DFT results

TlPuVCl$_{6}$ (P-31c, #163) by r2SCAN+U => formation energy per atom -1.88 eV atom⁻¹
Y$_{5}$UN$_{6}$ (C2/m, #12) by r²SCAN => formation energy per atom -1.91 eV atom⁻¹
Tl$_{2}$Cu$_{2}$I$_{5}$ (C2/m, #12) by r2SCAN+rVV10 => formation energy per atom -0.34 eV atom⁻¹
LaCu2GaP (I4mm) by r²SCAN => formation energy per atom -0.70 eV atom⁻¹
Ti$_{3}$Cu$_{4}$ (I4/mmm, #139) by r²SCAN => formation energy per atom -0.14 eV atom⁻¹; vs experiment: formation enthalpy -68 kJ/mol (calorimetry)
MgPt$_{9}$Al$_{2}$ (P4/mmm, #123) by r²SCAN => formation energy per atom -0.69 eV atom⁻¹
KPu$_{2}$Cl$_{7}$ (Cmmm, #65) by r2SCAN+rVV10 => formation energy per atom -2.40 eV atom⁻¹
Na$_{4}$Ni(P$_{2}$O$_{7}$)F$_{2}$ (Imma, #74) by r2SCAN+U => formation energy per atom -2.50 eV atom⁻¹
MgPd$_{7}$Se$_{2}$ (I4/mmm, #139) by r²SCAN => formation energy per atom -0.32 eV atom⁻¹
C16H16N2O4Se (C2/c) by r2SCAN+rVV10 => formation energy per atom -0.23 eV atom⁻¹
FeNi$_{2}$ (I4$_{1}$/amd, #141) by r²SCAN => formation energy per atom -0.11 eV atom⁻¹
TbAg3(CN)6·3H2O (P63/mcm) by r2SCAN+rVV10 => formation energy per atom -0.37 eV atom⁻¹
RaSrGdBiO6 (C2/c) by r²SCAN => formation energy per atom -2.57 eV atom⁻¹
Nb4Rh3Pt2 (C2/m) by r²SCAN => formation energy per atom -0.55 eV atom⁻¹
ScMnCu$_{4}$In$_{2}$ (P4/mmm, #123) by r²SCAN => formation energy per atom -0.18 eV atom⁻¹
K$_{4}$AtBr$_{3}$ (Cmmm, #65) by r2SCAN+rVV10 => formation energy per atom -1.84 eV atom⁻¹
Hf3Ni2AuZn3 (P-62m) by r²SCAN => formation energy per atom -0.46 eV atom⁻¹
NaCO2Cl (C2/m) by r²SCAN => formation energy per atom -1.62 eV atom⁻¹
C5H6FN3O3 (P21/m) by r2SCAN+rVV10 => formation energy per atom -0.59 eV atom⁻¹
V$_{2}$Mn$_{2}$Ga (I4mm, #107) by r²SCAN => formation energy per atom -0.26 eV atom⁻¹
C10H18MnN4O10 (C2/m) by r2SCAN+U+rVV10 => formation energy per atom -0.64 eV atom⁻¹
cubic quadruple perovskite CdMn$_{7}$O$_{12}$ by r2SCAN+U => formation energy per atom -1.91 eV atom⁻¹
BaPdSnSb (Cmcm) by r2SCAN+rVV10 => formation energy per atom -0.87 eV atom⁻¹
Ru3Al2Sn (P4/mmm) by r²SCAN => formation energy per atom -0.49 eV atom⁻¹
Ag$_{2}$FeI$_{4}$ (I-42m, #121) by r2SCAN+U+rVV10 => formation energy per atom -0.31 eV atom⁻¹
NiV$_{2}$Se$_{4}$ (P-3m1, #164) by r2SCAN+rVV10 => formation energy per atom -0.76 eV atom⁻¹
SrPd$_{2}$Ag (R-3m, #166) by r²SCAN => formation energy per atom -0.50 eV atom⁻¹
Sr12Pd5In (Immm) by r²SCAN => formation energy per atom -0.41 eV atom⁻¹
LaRh$_{2}$Ga (Pmmn, #59) by r²SCAN => formation energy per atom -0.79 eV atom⁻¹
CuCoIrO$_{6}$ (P-1, #2) by r2SCAN+U => formation energy per atom -0.77 eV atom⁻¹
Sr$_{2}$FeO$_{3}$S (P4/nmm, #129) by r²SCAN => formation energy per atom -2.25 eV atom⁻¹
La$_{5}$Y$_{3}$ (Pmmm, #47) by r²SCAN => formation energy per atom 0.03 eV atom⁻¹